## orthorhombic Sr3ZrSn2O9 in Cmmm
DFT-PBEsol results
lattice parameter a: 5.770 angstrom
b: 17.31 angstrom
cell parameter along the c axis: 4.102 angstrom
volumetric mass density: 5.962 g/cm3
mean nearest-neighbour distance: 2.195 angstrom
mean interatomic distance between tin and its 6 nearest neighbouring atoms: 2.038 angstrom

## tetragonal Ru2PtCoAl2 in P4mm
DFT-PBE results
lattice parameter a: 2.914 angstrom
cell parameter along the c axis: 9.548 angstrom
volumetric mass density: 10.45 g/cm3
mean nearest-neighbour distance: 2.550 angstrom
shortest interatomic distance: 2.516 angstrom

## Co2GeSi in P21, (001) surface, 9.0 Å film
SevenNet-l3i5 (machine-learned potential) results
E_surf: 1.6 J m-2

## Ge3C, (11-20)-oriented film, about 7 Å thick, with Sn for the outermost Ge
DFT-PBE results
electron affinity χ: 4.1 eV

## orthorhombic La2Co3 in Cmce
DFT-PBEsol results
near-Fermi-level density of states (DOS, window half-width ≈ 0.4 eV): 1.103 states/eV per atom
spin polarization around the Fermi energy: -32.08 %
largest local magnetic moment (spin contribution): 0.781 μ_B
measured: ordered moment 0.35 μB (powder, for Co, neutron diffraction)

## Ru3Co in C2/m, (001) surface, 9.1 Å film
DFT-r2SCAN results
magnetic moment per atom: 0.6 Bohr magnetons per atom

## trigonal ordered TiS0.5Se1.5 in P3m1, scandium substituting for titanium (ScTi) (next to 6 Se), 1 in 8
MACE-MPA-0 (machine-learned potential) results
remark: doubtful: it includes the strain energy of another functional's geometry
substitutional energy: -0.3 eV

## rhombohedral BaPbS2(11-20) slab in R-3m, 6.5 Å film
DFT-PBEsol results
E_surf: 0.7 J m-2